Computed values

Crystal, Space group, Case, Theory, Remark, Result, experiment
trigonal MgZnSe2, "P3m1, #156", -3% uniaxial strain along [0001], MACE-MPA-0 (machine-learned potential), -, mean atomic volume 25.2 Å³ per atom, -
rhombohedral manganese metasilicate, "R-3, #148", "+1.6% biaxial strain in the (0001) plane, other dimensions held", HISS, -, calculated direct band gap 6.562 eV; largest on-site spin moment 4.376 μB; strain energy per atom 8.741 meV atom⁻¹; direction-averaged in-plane stress σip (positive for tension) 9.086 GPa, -
monoclinic bismuth tantalate, "Cm, #8", -, r2SCAN-L, -, mean atomic volume 15.3 Å³ per atom, BiTaO4 (Pnna): volume = 13.72 Å³/atom (diffraction)
monoclinic Cs4H4TeS3, "Cm, #8", -, HSE06, -, calculated direct band gap 2.378 eV, -
cubic Mn2CoSn, "F-43m, #216", -1% biaxial strain in the (111) plane, SCAN, -, mean density of states in a window of roughly ±0.2 eV centred on EF 0.367 states/eV per atom; average electron speed at the Fermi level 5.125 10⁵ m/s, -
tetragonal Rb2MoOBr5, "I4mm, #107", on the lattice of Cs2MoOBr5, mBEEF, -, total magnetic moment per atom 0.11 Bohr magnetons per atom, -
rhombohedral Zr3Mg2, "R-3m, #166", -, PBEsol, without LO-TO splitting, highest optical phonon frequency at Γ 297 1/cm, -
CaAg2In, Fm-3m, -, PET-MAD-S 1.6 (machine-learned potential), -, lowest zone-centre optic mode frequency (negative when imaginary) 73.82 1/cm, -
cubic cesium silver indium chloride, -, -, LDA, -, calculated direct band gap 0.768 eV, -
tetragonal Ag2Rh5, "I4/mmm, #139", -, PBEsol, -, single-crystal elastic constant C33 292.6 GPa; single-crystal elastic constant C44 105.3 GPa; Poisson's ratio (Voigt–Reuss–Hill average) 0.298; longitudinal acoustic velocity (polycrystalline average) 5.402 km/s; S-wave velocity of the polycrystalline material 2.900 km/s; Debye temperature ΘD from the average sound velocity 396.6 K, -
tetragonal RbKCaH4, "I4mm, #107", -, r²SCAN, -, mean atomic volume 20.4 Å³ per atom, -
tetragonal InGa6P7, "I-4m2, #119", -, PBEsol, -, calculated direct band gap 1.344 eV, -